First-principles data

Q: What does PBEsol give for AlB2-type VB2 (P6/mmm) (-2% biaxial strain in the (0001) plane)?
A: The electronic DOS in a window of about ±0.2 eV centered on the Fermi energy is 0.400 states/eV per atom, the Fermi-surface average of v_F is 5.057 10⁵ m/s, the strain energy per atom is 15.16 meV per atom and the mean in-plane stress σ_∥ (positive = tensile) is -16.37 GPa.

Q: What does PBEsol give for F6 K1 Li1 V1 (F-43m, #216)?
A: The net spin moment is 0.11 μB per atom.

Task: estimate the PBE result for C2 Ge1 Sn3 (P3m1, #156).
Answer: atomic volume 20.4 A^3/atom

Task: estimate the PET-OMAD-S (machine-learned potential) result for Al3 N8 P3 (R-3m, #166).
Answer: bulk modulus B_0 277 GPa

Q: What does MACE-MPA-0 (machine-learned potential) give for Fe2AlB2 MAB phase?
A: The atomic volume is 8.6 A^3/atom.
In the lab, Fe2AlB2 (Cmmm) shows a volume of 9.28 Å³/atom (diffraction).

Task: estimate the AM05 result for W6GaAl (Pm-3).
Answer: electronic DOS in a window of about ±0.2 eV centered on the Fermi energy 0.395 states/eV per atom

Q: What does HSE06 give for chalcopyrite CuGaSe2 (I-42d, #122) (under 4 GPa pressure)?
A: The computed bandgap is 1.53 eV.
Measurements on CuGaSe2 (chalcopyrite, I-42d) at ambient pressure find a band gap of 1.67 eV.

Q: What does r²SCAN+rVV10 give for C1 Ge3 Si4 (P-43m, #215)?
A: The computed bandgap is 0.00 eV.

Task: estimate the PET-OMat-S (machine-learned potential) result for CdFe2O4 (I41/amd) (remark: doubtful).
Answer: bulk modulus B_0 148 GPa

Task: estimate the LDA result for Ge1 Sc2 Se2 Te2 (Imm2, #44) ((001) plane strained biaxially by -2%) (remark: doubtful).
Answer: longest Te bond length in the first coordination shell 2.937 Å

Q: What does MACE-MPA-0 (machine-learned potential) give for Al1 Ga1 In2 O6 (P-6m2, #187) ((0001) plane strained biaxially by -1%) (remark: without LO-TO splitting)?
A: The highest optical phonon frequency at Γ is 680 cm⁻¹.

Task: estimate the MACE-MPA-0 (machine-learned potential) result for B2 NiAl.
Answer: atomic volume 12.0 A^3/atom
Experimentally, it has a volume of 11.96 Å³/atom (diffraction).

Q: What does r²SCAN+rVV10 give for O4 Si1 Ti1 (F-43m, #216)?
A: The atomic volume is 20.5 A^3/atom.

Q: What does r2SCAN give for a free-standing 2D crystal of Bi2 Ge2 Te1?
A: The work function Φ is 4.21 eV.

Task: estimate the PET-OMat-S (machine-learned potential) result for Al2 As1 Bi1 (P3m1, #156) (at the lattice parameters of Al2AsSb).
Answer: elastic stiffness constant C44 23.21 GPa, ν_H 0.317, longitudinal wave speed c_L in a polycrystal 4.335 km/s, speed of sound (shear waves, polycrystal) 2.245 km/s and θ_D from elastic constants 250.0 K

Task: estimate the LDA result for Al2 P1 Sb1 (R3m, #160) ((0001) plane strained biaxially by -1%).
Answer: lowest zone-center optical phonon frequency (negative if imaginary) 73.68 cm⁻¹

Q: What does MS2 give for gamma-CuBr (F-43m)?
A: The atomic volume is 22.7 A^3/atom.
In experiments on CuBr (F-43m), the volume is 23.03 Å³/atom (diffraction).

Task: estimate the LAK result for C1 O4 Si1 (P-6m2, #187).
Answer: electron effective mass m* 0.68 m0

Q: What does vdW-DF-C09 give for Ba1 Hf2 O6 Sr1 (Imm2, #44)?
A: The atomic volume is 14.0 A^3/atom.

Task: estimate the MACE-MPA-0 (machine-learned potential) result for Al2 Ga1 In1 S6 (P-3m1, #164).
Answer: elastic stiffness constant C44 39.38 GPa, ν_H 0.337, longitudinal wave speed c_L in a polycrystal 6.045 km/s, speed of sound (shear waves, polycrystal) 2.994 km/s and θ_D from elastic constants 367.8 K

Q: What does GFN1-xTB (tight binding) give for C1 Si3 (P3m1, #156) ((0001) plane strained biaxially by +1%)?
A: The atomic volume is 16.5 A^3/atom.

Q: What does PBE give for TlO4Cl (F-43m)?
A: The computed minimum direct band gap is 4.575 eV.

Task: estimate the PBEsol result for C7 Hf2 Nb2 Ta3 (I4mm, #107) ((001) plane strained biaxially by +1%).
Answer: computed bandgap 0.00 eV

Task: estimate the PW91 result for Fe1 S6 Ta3 (P6_322, #182) (ferromagnetic order).
Answer: net spin moment 0.07 μB per atom